{"compound": "PdP3", "space_group": "Im-3", "system": "compare: mixture", "method": "RPBE against the same mixture", "energy in RPBE above the mixture of its competing phases [meV per atom]": 73}
{"compound": "SnS", "space_group": "R-3m", "method": "r²SCAN+rVV10", "volume [Å³ per atom]": 26.2, "lab value": "SnS (Pnma): volume 24.19 Å³/atom (diffraction)"}
{"compound": "Lu2Ir3Al", "space_group": "P63/mmc", "system": "no spin", "method": "r2SCAN", "density [g/cm³]": 15.42, "cohesive energy [eV/atom]": 6.64, "states at Fermi level [per eV per atom]": 0.41}
{"compound": "Ca2NiSi2", "space_group": "C2/m", "method": "r2SCAN", "shear modulus [GPa]": 23, "Young's modulus [GPa]": 60}
{"compound": "K4Ni3F12", "space_group": "I4/mmm", "method": "r²SCAN+U", "remark": "the magnetic order is undecided", "largest atomic moment [μB]": 1.43, "magnetisation [T]": 0.00, "size of the spin polarisation at Fermi level [%]": 0.0, "lead of parallel spins over the best other order [meV per magnetic atom]": -4}
{"compound": "Mn2Co2RhSb", "space_group": "P-3m1", "method": "r2SCAN", "largest atomic moment [μB]": 3.62, "magnetisation [T]": 1.43, "size of the spin polarisation at Fermi level [%]": 100, "lead of parallel spins over the best other order [meV per magnetic atom]": 113}
{"compound": "KOs2O6", "space_group": "P-31m", "method": "LDA", "calculated band gap [eV]": 0.00, "lab value": "KOs2O6 (β-pyrochlore, Fd-3m): band gap 0 eV (a metal, no gap)"}
{"compound": "EuTh(BO3)2", "space_group": "R-3", "method": "r²SCAN+U, with Eu²⁺ and U = 5 eV", "position of the lowest empty 4f level by r2SCAN+U [eV]": 13.0, "position of the highest filled 4f level by r2SCAN+U [eV]": 2.3}